Simulation summary

formula & space group & functional & remark & formation energy [eV per atom] & observed \\
\hline
NiPt & Pm-3m, no. 221 & revPBE & doubtful: it includes the strain energy of another functional's geometry & 0.02 & NiPt (P4/mmm): formation enthalpy = -19 kJ/mol (298 K, calorimetry) \\
Al5P4As & I-4m2, no. 119 & WC & - & -0.58 & - \\
PdNi3Al4 & P4/mmm, no. 123 & rVV10 & - & -0.69 & - \\
Ag2TaNbO6 & R3 & SevenNet-l3i5 (machine-learned potential) & - & -1.87 & - \\
MgCdHgO3 & Cmc2_1, no. 36 & GGA-PBEsol & - & -1.31 & - \\
Ca6As3Br2Cl & P31m, no. 157 & r²SCAN & - & -1.83 & - \\
Zn8SnSiGe2 & I4/mmm, no. 139 & LDA & - & 0.12 & - \\
NbMoN2 & P-6m2 & WC & doubtful: it includes the strain energy of another functional's geometry & -1.03 & - \\
Hf2Au3Al3 & Amm2, no. 38 & GGA-PBEsol & - & -0.46 & - \\
zinc-blende InSb & - & rSCAN & - & -0.24 & formation enthalpy = -30.5 kJ/mol (298.15 K) \\
LuScGa6N8 & C2/m, no. 12 & PET-OMat-S (machine-learned potential) & - & -0.47 & - \\
Sn3GeO8 & R-3, no. 148 & GGA-PBEsol & doubtful: it includes the strain energy of another functional's geometry & -1.59 & - \\
Fe2NiCu2 & Immm, no. 71 & GGA-PBEsol & - & 0.10 & - \\
Ag5SbS4 & Cmc21 & GGA-PBEsol & - & -0.10 & - \\
hexagonal WC & P-6m2 & GGA-PBE & - & -0.20 & formation enthalpy = -37.7 kJ/mol (298 K) \\
Rb2Ni3HfF12 & R-3m, no. 166 & PBE+U & - & -3.02 & - \\